Calculated properties

Compound & Symmetry & Case & measured & Functional & Remark & Result \\
\hline
SnMg$_4$Te$_2$ & P3m1 & - & - & DFT-HSE06 & - & calculated E$_{gap}$ 1.11 eV \\
MoZrI$_2$Cl$_5$ & Pc & - & - & r2SCAN+U & - & theoretical density 3.20 g/cm3 \\
AlInCdTe$_4$ & I$\bar{4}$ & - & - & HSEsol & - & heat of formation -0.52 eV/atom \\
V$_2$AgKO$_6$ & C2/c & - & - & r2SCAN+U & - & calculated min. direct gap 2.42 eV \\
Sr$_2$PO$_3$F$_3$ & Cc & - & - & DFT-HSE06 & - & calculated E$_{gap}$ 7.20 eV \\
cubic perovskite potassium manganese fluoride & - & - & volume = 14.66 Å³/atom (190 K, diffraction) & DFT-PBE & - & volume per atom 15.2 Å3/atom \\
Cs2Ba2Sr2W2O11 & P1 & - & - & DFT-PBEsol & - & theoretical density 6.51 g/cm3 \\
SbTeCl & P3m1 & - & - & r2SCAN+rVV10 & - & theoretical density 5.06 g/cm3; energy relative to the most stable decomposition products 4 meV/atom; cohesive energy per atom 2.76 eV/atom \\
CoTiH$_6$ & R$\bar{3}$m & - & - & DFT-r2SCAN & - & highest magnetic moment on any atom 0.50 Bohr magnetons; μ$_{0M}$ 0.25 T; absolute spin polarisation at the Fermi level 100 %; E(lowest non-FM order) − E(FM) 23 meV per magnetic atom \\
ordered Ge$_{0.5}$Si$_{0.5}$P & R3m & gap: HSE06, wavelength: 589, thickness: 500 & - & r2SCAN with independent particles and HSE06's gap, where absorption reaches 1 per μm & by direct transitions alone, 1.55 eV above the indirect gap & optical absorption edge taken at α = 1 μm⁻¹ 2.67 eV \\
CrCaF$_4$ & I4/mcm & - & - & r2SCAN+U & - & theoretical density 3.59 g/cm3; energy relative to the most stable decomposition products -18 meV/atom \\
Li$_2$RbAs & Pmmn & - & - & DFT-HSE06 & - & calculated E$_{gap}$ 1.24 eV \\
Cs3AuO3 & C2/m & - & - & DFT-r2SCAN & - & r2SCAN high-frequency relative permittivity 3.79 \\
lead bromide (PbBr$_2$) & P6$_3$/m & - & PbBr2 (Pnma): density = 6.667 g/cm³, cohesive energy = 2.42 eV per atom (heats of formation) & DFT-r2SCAN & - & theoretical density 6.15 g/cm3; cohesive energy per atom 2.89 eV/atom \\
TlMnPO4 & P63 & - & - & r2SCAN+U & - & theoretical density 5.12 g/cm3; energy relative to the most stable decomposition products 16 meV/atom \\
Ni$_3$Hf$_2$Si & P6$_3$/mmc & - & - & DFT-r2SCAN & - & volume per atom 13.7 Å3/atom \\
Au$_2$Eu$_3$ & R$\bar{3}$ & - & - & DFT-r2SCAN & - & volume per atom 29.7 Å3/atom \\
Sr$_3$AsCl$_3$ & Pm$\bar{3}$m & - & - & GW (G0W0@HSE06) & - & calculated E$_{gap}$ 3.68 eV \\
Sn$_3$Ag$_2$RhLu$_3$ & P$\bar{6}$2m & - & - & DFT-r2SCAN & - & total magnetic moment per atom 0.00 Bohr magnetons per atom \\
ZrCrRbF$_7$ & Cmcm & - & - & r2SCAN+U & - & theoretical density 3.93 g/cm3; energy relative to the most stable decomposition products 24 meV/atom \\
TiNiLi$_2$O$_4$ & P2/m & - & - & r2SCAN+U & - & theoretical density 4.27 g/cm3; energy relative to the most stable decomposition products 38 meV/atom \\
ThCr2Si2-type Ir$_2$LuSi$_2$ & - & - & - & DFT-r2SCAN & - & heat of formation -1.12 eV/atom \\
Li2ZnGeS4 & Pc & - & volume = 19.84 Å³/atom (296 K, diffraction) & DFT-r2SCAN & - & volume per atom 20.1 Å3/atom \\
WNiNaCl$_6$ & P222$_1$ & - & - & r2SCAN+U+rVV10 & - & total magnetic moment per atom 0.00 Bohr magnetons per atom \\
Hg$_6$La$_2$Ba & P6/mmm & - & - & DFT-r2SCAN & - & volume per atom 27.8 Å3/atom \\
TaMnCo2 & Fm-3m & - & - & DFT-r2SCAN & - & heat of formation -0.29 eV/atom \\
ScHS2 & Cmc21 & - & - & vdW-DF3-opt2 & - & volume per atom 19.3 Å3/atom \\
ZrBrCl & C2/m & - & - & r2SCAN+rVV10 & - & total magnetic moment per atom 0.00 Bohr magnetons per atom \\
half-Heusler SnPdHf & - & - & - & DFT-r2SCAN & - & bulk elastic modulus 135 GPa \\
K2Mo3As3 & P-6m2 & - & - & DFT-PBE & - & heat of formation -0.35 eV/atom \\
K2BeF4 & F-43m & - & K2BeF4 (Pnma): volume = 14.41 Å³/atom (diffraction) & DFT-HSE06 & - & volume per atom 15.3 Å3/atom \\
Rb2KFeF6 & Fm-3m & - & - & DFT-HSE06 & - & redshift of the HSE06 gap E$_g$ upon FM alignment of the moments 0.12 eV; HSE06 electronic gap with all magnetic moments aligned parallel 5.30 eV \\